DFT results

an optimally tuned hybrid with spin-orbit coupling gives rhombohedral CdZnSeS (#160) a calculated band-gap energy of 2.04 eV. In experiments on Cd0.5Zn0.5S0.5Se0.5 (wurtzite, P63mc), the band gap is 2.45 eV (film, 300 K, optical transmission). Boltzmann transport with scattering in proportion to the density of states (r²SCAN's bands fitted to HSE06's, without spin-orbit coupling) predicts that rhombohedral Cd$_{4}$ZnSe$_{5}$ (#160) (temperature: 600, bands: hse06, doping: 21) has a Seebeck coefficient at 600 K and a hole concentration of 10²¹ cm⁻³ with a scattering rate proportional to the density of states of 65.9 uV/K. r²SCAN, from the Fermi surface predicts that orthorhombic SrPtCd (#62) has an average unscreened plasma frequency of 3.98 eV. DFT-r2SCAN predicts that monoclinic SbSe$_{2}$ (#12) has a compression modulus of 22 GPa.